DFT results

| formula | symmetry | system | experimental value | method | result |
|---|---|---|---|---|---|
| TaNb2Sb3 | Cm, No. 8 | - | - | DFT-PBE | density 9.449 g/cm³; mean distance to the nearest neighbour 2.804 Å; lattice constant a 12.82 Å; lattice constant b 3.724 Å; lattice constant c 11.27 Å; β of the conventional cell 107.1 ° |
| SiSe2 | Ibam | - | density = 3.65 g/cm³, a = 5.76, b = 6.03, c = 9.76 Å (diffraction, on the paper's own axes) | PBE+D3(BJ) | density 3.819 g/cm³; mean distance to the nearest neighbour 2.297 Å; lattice constant a 5.854 Å; lattice constant b 9.469 Å; lattice constant c 5.838 Å; mean distance from the Se site to its 2 nearest neighbours 2.297 Å |
| Sr2ZrPbO6 | Amm2 | - | - | DFT-PBEsol | density 6.436 g/cm³; mean distance to the nearest neighbour 2.163 Å; lattice constant a 8.329 Å; lattice constant b 5.910 Å; lattice constant c 5.972 Å; mean distance from the Pb site to its 4 nearest neighbours 2.107 Å |
| cristobalite-type germanium(IV) oxide | P4_12_12, No. 92 | - | a = 4.99, c = 7.06 Å (α-cristobalite type); GeO2 (phase not stated): density = 4.28 g/cm³ | DFT-PBE | density 3.662 g/cm³; mean distance to the nearest neighbour 1.765 Å; lattice constant a 5.096 Å; lattice constant c 7.307 Å; mean distance from the Ge site to its 4 nearest neighbours 1.767 Å |
| InAuSb2 | P-4m2, No. 115 | - | - | DFT-PBEsol | density 7.326 g/cm³; mean distance to the nearest neighbour 2.693 Å; lattice constant a 4.538 Å; mean distance from the Au site to its 4 nearest neighbours 2.646 Å |
| NiFe2 | Fm-3m, No. 225 | - | - | DFT-PBEsol | density 7.179 g/cm³; mean distance to the nearest neighbour 2.339 Å; lattice constant a 5.402 Å; mean distance from the Fe site to its 4 nearest neighbours 2.339 Å |
| ordered Mg0.25Cd0.75F2 | Immm, No. 71 | - | - | DFT-PBE | density 4.787 g/cm³; mean distance to the nearest neighbour 2.118 Å; lattice constant a 6.888 Å; lattice constant b 7.177 Å; lattice constant c 7.208 Å; mean distance from the Cd site to its 6 nearest neighbours 2.268 Å |
| RhCoCuNi | Cm | - | - | DFT-PBE | density 9.699 g/cm³; mean distance to the nearest neighbour 2.504 Å; lattice constant a 8.442 Å; lattice constant b 10.26 Å; lattice constant c 6.146 Å; β of the conventional cell 133.1 ° |
| AuTlCl4 | C2/m | - | - | PBE+D3(BJ) | density 5.648 g/cm³; mean distance to the nearest neighbour 2.645 Å; lattice constant a 11.66 Å; lattice constant b 3.917 Å; lattice constant c 7.068 Å; β of the conventional cell 98.32 ° |
| ordered MnS0.25Se0.25Te0.5 | R3m, No. 160 | - | - | DFT-PBE | density 4.371 g/cm³; mean distance to the nearest neighbour 2.574 Å; lattice constant a 4.260 Å; lattice constant c 42.50 Å; mean distance from the Mn site to its 4 nearest neighbours 2.632 Å |
| La2RuGaO6 | P4/mmm | - | - | DFT-PBEsol | density 7.641 g/cm³; mean distance to the nearest neighbour 2.098 Å; lattice constant a 3.885 Å; lattice constant c 7.843 Å; mean distance from the Ru site to its 6 nearest neighbours 1.960 Å |
| TaC (tantalum(IV) carbide) | P6_3mc, No. 186 | - | TaC (NaCl type, Fm-3m): density = 14.49 g/cm³ | DFT-PBEsol | density 11.64 g/cm³; mean distance to the nearest neighbour 2.069 Å; lattice constant a 3.402 Å; lattice constant c 21.96 Å; mean distance from the Ta site to its 4 nearest neighbours 2.076 Å |
| KPrH2 | P-3m1, No. 164 | - | - | DFT-PBEsol | density 4.337 g/cm³; mean distance to the nearest neighbour 2.541 Å; lattice constant a 3.429 Å; lattice constant c 6.843 Å; mean distance from the Pr site to its 6 nearest neighbours 2.458 Å |
| ordered In0.5Ga0.5N | P3m1, No. 156 | - | - | DFT-PBE | density 6.376 g/cm³; mean distance to the nearest neighbour 2.016 Å; lattice constant a 3.393 Å; lattice constant c 5.553 Å; mean distance from the N site to its 4 nearest neighbours 2.081 Å |
| Cs4BiNbCl12 | P-3m1, No. 164 | - | - | DFT-PBE | density 3.134 g/cm³; mean distance to the nearest neighbour 2.762 Å; lattice constant a 7.693 Å; lattice constant c 13.01 Å; mean distance from the Nb site to its 6 nearest neighbours 2.377 Å |
| BScN2 | P-4m2, No. 115 | - | - | DFT-PBEsol | density 3.642 g/cm³; mean distance to the nearest neighbour 1.767 Å; lattice constant a 2.911 Å; lattice constant c 4.509 Å; mean distance from the B site to its 4 nearest neighbours 1.680 Å |
| Cd6As3Bi | R-3m, No. 166 | - | - | DFT-PBEsol | density 7.128 g/cm³; mean distance to the nearest neighbour 2.746 Å; lattice constant a 9.672 Å; lattice constant c 9.560 Å; mean distance from the Bi site to its 6 nearest neighbours 3.071 Å |
| RbCaBr2I | Pmma, No. 51 | - | - | DFT-PBE | density 3.342 g/cm³; mean distance to the nearest neighbour 3.082 Å; lattice constant a 8.457 Å; lattice constant b 5.705 Å; lattice constant c 8.492 Å; mean distance from the Rb site to its 11 nearest neighbours 4.117 Å |
| TaSbS5 | I4mm, No. 107 | - | - | DFT-PBE | density 2.925 g/cm³; mean distance to the nearest neighbour 2.372 Å; lattice constant a 6.151 Å; lattice constant c 13.89 Å; mean distance from the S site to its 2 nearest neighbours 2.597 Å |
| TiSi2C3 | P3m1, No. 156 | - | - | rev-vdW-DF2 | density 3.560 g/cm³; mean distance to the nearest neighbour 1.853 Å; lattice constant a 2.836 Å; lattice constant c 9.382 Å; mean distance from the Ti site to its first shell of neighbours 2.129 Å |
| CrCoNi2B4 | Pm, No. 6 | - | - | DFT-PBE | density 6.960 g/cm³; mean distance to the nearest neighbour 1.964 Å; lattice constant a 4.030 Å; lattice constant b 2.994 Å; lattice constant c 5.370 Å; β of the conventional cell 90.91 ° |
| InAlO3 | R3m, No. 160 | - | - | PBE+D3(BJ) | density 5.242 g/cm³; mean distance to the nearest neighbour 1.992 Å; lattice constant a 3.155 Å; lattice constant c 20.92 Å; mean distance from the In site to its 4 nearest neighbours 2.034 Å |
| Cd2CuO2Cl2 | I4/mmm, No. 139 | - | - | rev-vdW-DF2 | density 6.074 g/cm³; mean distance to the nearest neighbour 2.312 Å; lattice constant a 3.906 Å; lattice constant c 14.02 Å; mean distance from the Cd site to its 4 nearest neighbours 2.496 Å |
| rock-salt sodium fluoride | Fm-3m, No. 225 | -2% uniaxial strain along [110] | unstrained NaF (NaCl structure, Fm-3m): density = 2.8045 g/cm³ (295 K) | DFT-PBE | density 2.723 g/cm³; mean distance to the nearest neighbour 2.332 Å; shortest distance from Na to its first shell of neighbours 2.332 Å; longest distance from Na to its first shell of neighbours 2.355 Å; mean transverse strain 0.492 % |
| LaGe2 | P-3m1 | - | LaGe2 (α-ThSi2 type, I41/amd): density = 7.059 g/cm³ (pycnometric) | DFT-PBEsol | density 6.790 g/cm³; mean distance to the nearest neighbour 2.750 Å; lattice constant a 4.352 Å; lattice constant c 4.236 Å; mean distance from the La site to its 6 nearest neighbours 3.164 Å |
| M'-type lutetium orthotantalate | - | - | a = 5.237, b = 5.424, c = 5.058 Å (M'-type fergusonite, P2/a, ceramic, P2/a setting, powder XRD, on the paper's own axes); LuTaO4 (phase not stated): density = 9.75 g/cm³ | DFT (r2SCAN) | density 9.714 g/cm³; mean distance to the nearest neighbour 1.972 Å; lattice constant a 5.067 Å; lattice constant b 5.427 Å; lattice constant c 5.250 Å; β of the conventional cell 96.10 ° |
| LiGaSSe | I212121 | - | - | DFT-PBE | density 3.477 g/cm³; mean distance to the nearest neighbour 2.394 Å; lattice constant a 5.714 Å; lattice constant b 5.847 Å; lattice constant c 10.73 Å; mean distance from the Li site to its 4 nearest neighbours 2.510 Å |
| MoTaS4 | P-6m2, No. 187 | - | - | r²SCAN+D3(BJ) | density 6.004 g/cm³; mean distance to the nearest neighbour 2.433 Å; lattice constant a 3.247 Å; lattice constant c 12.27 Å; mean distance from the Ta site to its 6 nearest neighbours 2.448 Å |
| Ag2In2Sb | Cm, No. 8 | - | - | DFT-PBEsol | density 8.625 g/cm³; mean distance to the nearest neighbour 2.949 Å; lattice constant a 9.653 Å; lattice constant b 4.361 Å; lattice constant c 6.807 Å; β of the conventional cell 130.3 ° |
| Fe2CoPt2 | I4mm | - | - | DFT-PBEsol | density 14.49 g/cm³; mean distance to the nearest neighbour 2.540 Å; lattice constant a 2.717 Å; lattice constant c 17.41 Å; mean distance from the Pt site to its 10 nearest neighbours 2.661 Å |
| Sr2ZrNbO6 | P4/mmm, No. 123 | - | - | DFT-PBE | density 5.413 g/cm³; mean distance to the nearest neighbour 2.213 Å; lattice constant a 4.118 Å; lattice constant c 8.238 Å; mean distance from the Nb site to its 6 nearest neighbours 2.044 Å |
| LuNi4Sn | F-43m | +1% biaxial strain in the (001) plane | - | DFT-PBE | density 10.13 g/cm³; mean distance to the nearest neighbour 2.606 Å; shortest distance from Ni to its first shell of neighbours 2.469 Å; longest distance from Ni to its first shell of neighbours 2.504 Å; strain normal to the (001) plane -1.170 % |